Computed values

cubic Nb2O3F3 [F-43m] was studied in DFT (r2SCAN), where its ρ equals 3.12 g/cm^3, its energy above the convex hull of competing phases equals 105 meV/atom, its cohesive energy (E_coh) equals 6.04 eV atom⁻¹ and its N(EF) equals 0.11 per eV per atom. rhombohedral Zn2TeSe [R3m] was studied in ensemble Monte Carlo (on r2SCAN's valleys corrected by HSE06), where its electron drift velocity reduction from E_peak to 2E_peak equals 29 %, its electron vd,max equals 1.56 10⁷ cm/s, its electric field to reach 90% of the maximum electron drift velocity equals 19 kV/cm, its electron drift mobility in the field direction from Monte Carlo simulation equals 930 cm² V⁻¹ s⁻¹, its threshold field Eth for peak electron velocity equals 25 kV/cm and its average carrier energy for electrons under a 100 kV/cm applied field equals 1.121 eV. orthorhombic RbCdAsTe3 [Pmn2_1] was studied in DFT (r2SCAN), where its magnetic moment equals 0.00 μB/atom. The (02-21) surface of Na12Sr2Ca(CN2)9 [P-3m1] was studied in DFT (r2SCAN), where its specific surface energy equals 0.82 J m-2. Within DFT (r2SCAN), tetragonal Mg2C (magnesium methanide) [P4_2/mnm] is found to have a formation energy per atom of 0.17 eV atom⁻¹. Within r2SCAN+U, triclinic MgCrV(PO4)2F2 [P-1] is found to have a G-modulus of 61 GPa and a Young's modulus of 154 GPa. orthorhombic Cs2PbSi [Ibca] was studied in hybrid DFT (HSE06), where its magnetic moment equals 0.00 μB/atom. Within hybrid DFT (HSE06), orthorhombic Al6SiTe3O20 [Cmmm] is found to have a calculated bandgap energy of 3.72 eV. Within DFT (r2SCAN), the tetragonal CaAg2Si2 (2 1 3) surface [I4/mmm] is found to have a specific surface energy of 1.05 J m-2. Within r2SCAN+rVV10, hexagonal CsCdBr3 (cesium cadmium tribromide) [P6_3/mmc] is found to have a mean atomic volume of 33.6 Å³ per atom. When CsCdBr3 (P63mc) is measured, the volume is 34.87 Å³/atom (293 K, diffraction). Within hybrid DFT (HSE06), monoclinic TlAsO3 [P2_1/c] is found to have a calculated minimum vertical gap between the valence and conduction bands of 4.42 eV. Within DFT (r2SCAN), cubic Ti2CuZn [Fm-3m] is found to have a ρ of 6.24 g/cm^3, an energy above the convex hull of competing phases of 60 meV/atom, a cohesive energy (E_coh) of 3.82 eV atom⁻¹ and a N(EF) of 0.79 per eV per atom. Within r2SCAN+U, tetragonal Sr5Cu2O8 [I4/mmm] is found to have a r2SCAN+U phonon thermal conductivity in the a direction at room temperature from Boltzmann transport theory of 4.52 W m-1 K-1, a lattice thermal conductivity along the b axis at room temperature (BTE, r2SCAN+U) of 4.52 W m-1 K-1, a phonon thermal conductivity in the c direction at room temperature from the BTE with r2SCAN+U force constants of 5.40 W m-1 K-1, a largest eigenvalue of κ_lat (r2SCAN+U, phonon BTE, T = 300 K) of 5.40 W m-1 K-1, a Λ50 (r2SCAN+U phonon BTE, 300 K) of 21.3 nm and a directionally averaged isotopically pure lattice thermal conductivity κ_lat at room temperature from the Boltzmann transport equation with r²SCAN+U of 4.83 W m-1 K-1. Within Boltzmann equation in r2SCAN, tetragonal Sc4O5F2 [I4cm] (temperature: 300) is found to have an average frequency-normalised phonon broadening at room temperature at the r2SCAN level of 12.5 %. Y4Cr2NbSbO14 [P2221] was studied in r2SCAN+U, where its degree of cancellation of the positive thermal expansivity contribution by negative-γ phonon modes at room temperature (Hubbard-corrected r2SCAN) equals 0.00 % and its mean linear CTE at room temperature (r2SCAN+U, full QHA) equals 8.5 ppm/K. hexagonal Ti6Si2N [P-62m] was studied in DFT-PBEsol, where its G-modulus equals 107 GPa and its Young's modulus equals 266 GPa.